First-principles data

At the GGA-PBE level, Ga1 Ta1 in Cmmm (uniaxial strain ∥ [010]: -3%) shows an atomic volume of 17 Å³/atom.
According to GGA-PBEsol, Li9 N1 P2 in R-3m (biaxially strained by +3% in the (10-10) plane) (remark: without LO-TO splitting) has a highest Γ-point phonon frequency of 623 1/cm.
According to GGA-PBE, Ge1 Ir2 Ni2 Si1 in P3m1 has an enthalpy of formation of -0.3 eV atom⁻¹.
According to PBE0@PBE, Al4 As2 Ga1 P3 in Imm2 (+3% (001) biaxial strain, out-of-plane dimension fixed) has a calculated energy band gap of 2.8 eV.
According to GGA-PBE, Mn3 N1 Ni1 in P4/mmm has a magnetic moment of 0.9 μB per atom.
According to WC, As1 Bi1 Fe2 K1 in I4mm (+2.25% (100) biaxial strain, out-of-plane dimension fixed) has a density of electronic states g(E) within roughly 0.2 eV on either side of the Fermi level of 0.478 states/eV per atom, a spin polarisation near the Fermi level of 13.25 %, a maximum spin magnetic moment on a single atom of 2.098 Bohr magnetons, an E(ε) − E(0) of 5.856 meV/atom and an average in-plane normal stress (+ tensile, − compressive) of 1.777 GPa.
According to r²SCAN, Cd5 S5 Se1 Zn1 in P2 (uniaxial strain ∥ [001]: +1.5%) has a hole eff. mass (directional harmonic avg.) of 0.347 m₀, an E(ε) − E(0) of 0.543 meV/atom and a uniaxial stress (tension positive) of 0.531 GPa.
According to PET-OMat-S+D3(BJ) (machine-learned potential), Nb1 O8 Ti2 V1 in Cm (biaxially strained by +2% in the (001) plane) has an E(ε) − E(0) of 10.03 meV/atom and an average in-plane normal stress (+ tensile, − compressive) of 6.165 GPa.
At the GGA-PBEsol level, Ni3Cu3Sn2 in Amm2 (+0.75% biaxial strain in the (001) plane) shows a first-shell Sn bond distance (max.) of 2.717 angstrom and a strain perpendicular to the (001) plane of -0.746 %.
At the PBE+U level, CuCrV2O6 in C2 shows a lattice parameter a of 9.865 angstrom, a unit cell dimension b of 5.010 angstrom, a cell length c of 8.881 angstrom and a lattice angle β of the conventional cell of 108.7 deg.
According to rev-vdW-DF2, Re1 Se4 V1 in P-6m2 (P = 3 GPa) has an atomic volume of 19 Å³/atom.
At the WC level, a free-standing 2D crystal of Al1 Se1 (uniaxially strained by +1.5% along a shortest lattice vector) shows an average electron effective mass of 0.32 m₀.
According to MACE-MPA-0 (machine-learned potential), Mn1 O4 V1 in Cmmm has a bulk modulus of 140 GPa.
At the DFT-LDA level, Ga1 Sb1 (at the lattice parameters of InSb) shows a modulus of rigidity (Hill average) of 23.48 GPa, a VRH-averaged elastic modulus E of 49.81 GPa, an elastic constant C<sub>11</sub> of 45.14 GPa, an elastic constant C<sub>12</sub> of 5.79 GPa, an elastic constant C<sub>44</sub> of 26.41 GPa and a ν<sub>H</sub> of 0.061. When unstrained Ga1 Sb1 (F-43m) is measured, the C11 is 88.39 GPa (298 K, ultrasonic wave velocities) and the C12 is 40.4 GPa (single crystal, 298 K, adiabatic). When unstrained Ga1 Sb1 (sphalerite, F-43m) is measured, the Young's modulus is 76 GPa. When unstrained Ga1 Sb1 (zinc blende, F-43m) is measured, the C44 is 43.22 GPa (single crystal, 296 K, ultrasound). When unstrained Ga1 Sb1 (zincblende, F-43m) is measured, the shear modulus is 35.4 GPa (isotropic polycrystal average) and the Poisson's ratio is 0.31.
According to HSE, La2PbSnO6 in R-3 (+1% biaxial strain in the (0001) plane) has a calculated energy band gap of 3.4 eV.
According to revPBE, L12 PdCu3 in Pm-3m (-3% biaxial strain in the (001) plane) has a density of electronic states g(E) within roughly 0.2 eV on either side of the Fermi level of 0.352 states/eV per atom and an average Fermi velocity of 7.206 10⁵ m/s.
At the GGA-PBE level, Hg2 S7 Se1 Zn6 in P3m1 (biaxially strained by +2% in the (11-20) plane) shows a calculated E<sub>g</sub>^dir of 0.601 eV.
At the PET-OMat-S (machine-learned potential) level, MgPbBi2 in P4/mmm shows an atomic volume of 30 Å³/atom.
According to PW91, Mo1 N3 W2 in R32 (R32 chemical order, 67% hetero-pairs) has a density of electronic states g(E) within roughly 0.4 eV on either side of the Fermi level of 0.532 states/eV per atom.
According to PW91, Al1 As1 In1 P1 in Pmm2 (biaxially strained by +0.75% in the (001) plane) has an E(ε) − E(0) of 0.732 meV/atom and an average in-plane normal stress (+ tensile, − compressive) of 0.709 GPa.
According to DFT-LDA, a free-standing 2D crystal of Nb1 S4 W1 has a density of electronic states g(E) within roughly 0.2 eV on either side of the Fermi level of 0.454 states/eV per atom.
According to GGA-PBEsol, NaO in Immm (-3.6% biaxial strain in the (010) plane) has a hole eff. mass (directional harmonic avg.) of 2.660 m₀.
At the GGA-PBEsol level, Mn1 Te1 in P6<sub>3</sub>/mmc (biaxially strained by +1% in the (11-20) plane) shows an atomic volume of 21 Å³/atom. As measured, unstrained Mn1 Te1 (Fm-3m) has a volume of 26.73 Å³/atom (diffraction).
According to HSE, Ba2ZrTiO6 in P4/mmm (at 4 GPa) has a calculated energy band gap of 3.7 eV. Measurements on Ba2ZrTiO6 (alloy, Pm-3m) at ambient pressure find a band gap of 3.3 eV (diffuse reflectance).